First-principles data

Crystal & Symmetry & System & Functional & Remark & Result & experimental value \\
\hline
intermetallic RuCo & #65 & - & DFT-PBEsol & doubtful & magnetic moment 1.0 μB per atom & - \\
rock-salt strontia & - & - & HSE03 & - & computed smallest direct gap 4.595 eV & smallest direct gap 5.79 eV (NaCl type, single crystal, 2 K, direct gap at X point) \\
Cu2Zn3O5 & R3m & - & SevenNet-l3i5 (machine-learned potential) & - & lowest optical phonon at the zone centre (negative if imaginary) 30.64 cm⁻¹ & - \\
wurtzite aluminium nitride & - & -1.6% uniaxial deformation along [11-20] & PET-MAD-S 1.6 (machine-learned potential) & - & energy relative to the unstrained cell 2.747 meV/atom; uniaxial stress, positive in tension -5.437 GPa & - \\
Al3PAs2 & Cm & - & DFT-PBE & - & bulk modulus 72 GPa & - \\
intermetallic Cs3Bi2 & #15 & +1% uniaxial deformation along [100] & DFT-r2SCAN & - & computed band gap 0.0 eV & - \\
intermetallic Au4CuIn2Sn & #25 & 16 GPa & PET-OMat-S (machine-learned potential) & - & volume 18 Å³ per atom & - \\
GaAl2NAs2 & #156 & - & WC & - & volume 19 Å³ per atom & - \\
OsTcO6 (osmium technetium oxide) & #123 & - & DFT-PBEsol & - & formation energy -1.3 eV per atom & - \\
Ba2CaTa3O9 (barium calcium tantalum oxide) & #123 & - & DFT-PBEsol & - & formation energy -2.9 eV per atom & - \\
CuZn3O4 (copper zinc oxide) & #156 & - & BLYP & - & magnetic moment 0.0 μB per atom & - \\
IrSnO4 (iridium tin oxide) & #65 & - & MACE-MPA-0 (machine-learned potential) & - & formation energy -1.3 eV per atom & - \\
rock-salt caesium hydride & - & - & DFT-PBEsol & - & mean electronic relative permittivity 3.297; long-wavelength refractive index (mean over directions) 1.816; birefringence (extraordinary less ordinary index) 0.000 & refractive index 1.28 (at 589 nm) \\
TiVO4 (titanium vanadium oxide) & #113 & - & DFT-PBEsol & - & lattice constant a 4.558 Å; lattice constant c 5.764 Å; density 4.514 g/cm³; mean distance to the nearest neighbour 1.893 Å; shortest distance from V to its first shell of neighbours 1.868 Å; longest distance from V to its first shell of neighbours 1.936 Å & - \\
intermetallic PtNiAl3 & #156 & - & DFT (LDA) & - & volume 14 Å³ per atom & - \\
2H-CuGaO2 & P63/mmc & +1.5% biaxial strain in the (0001) plane & DFT-PBE & - & computed band gap 0.7 eV & unstrained CuGaO2 (Pna21): band gap 1.47 eV (powder, diffuse reflectance absorption edge) \\
YSc4GaN6 (yttrium scandium gallium nitride) & #99 & - & PBE0 & - & computed smallest direct gap 1.703 eV & - \\
Co2MoVP4 & P-6m2 & - & rSCAN & - & density of states within about 0.2 eV of the Fermi level 0.409 states/eV per atom & - \\
Ga3InO6 & Cm & - & GFN1-xTB (tight binding) & - & volume 12 Å³ per atom & - \\
ordered Mg0.75Zn0.25O & #65 & - & r2SCAN+rVV10 & - & computed band gap 4.2 eV & - \\
Ni7Si4 (nickel silicide) & #187 & -1.5% (0001) biaxial strain & DFT-PBEsol & - & lattice constant a 3.764 Å; lattice constant c 9.798 Å; density 7.226 g/cm³; mean distance to the nearest neighbour 2.279 Å; shortest distance from Ni to its first shell of neighbours 2.173 Å; longest distance from Ni to its first shell of neighbours 2.515 Å & - \\
4H-carborundum & #186 & +0.75% (0001) biaxial strain & DFT-PBE & - & lowest optical phonon at the zone centre (negative if imaginary) 190.9 cm⁻¹; mean electronic relative permittivity 7.160 & unstrained SiC (4H, P63mc): electronic permittivity 6.56 (in the basal plane) \\
alpha-lead monoxide & - & - & r2SCAN+rVV10 & doubtful: it includes the strain energy of another functional's geometry & energy relative to the Pbcm structure -4.41 meV/atom & - \\
ordered PtS0.5Se1.5 & #156 & - & TPSS & - & density of states within about 0.2 eV of the Fermi level 0.196 states/eV per atom & - \\